Calculated properties

FeRh2In (P4/mmm) by r2SCAN+rVV10 → volume 14.8 Å³/atom
Na3TaSe2S2 (Fmm2) by r²SCAN → volume 30.0 Å³/atom
ScCdInO4 (R3m) by PBEsol → volume 13.6 Å³/atom
La4SnSe3 (I4/mmm) by OFR2 → volume 29.3 Å³/atom
Ca2MgB2O6 (C2/m) by PBEsol → volume 10.3 Å³/atom
PtNiAl2 (I-4m2) by SevenNet-0 (machine-learned potential) → volume 13.5 Å³/atom
CuAlO2 (I-42d) by r²SCAN → volume 10.9 Å³/atom [expt.: CuAlO2 (R-3m): volume 10.04 Å³/atom (diffraction)]
Ca2Ti2SnSiO10 (C2) by PBEsol → volume 12.3 Å³/atom
CaMgIn2 (Fm-3m) by optPBE-vdW → volume 25.9 Å³/atom
Ca2LaAlN (P4/mmm) by PBEsol → volume 23.6 Å³/atom
InGa2AlAs4 (Amm2) by r2SCAN-L → volume 24.3 Å³/atom
Ru2PtAl3 (Cmmm) by PBEsol → volume 13.4 Å³/atom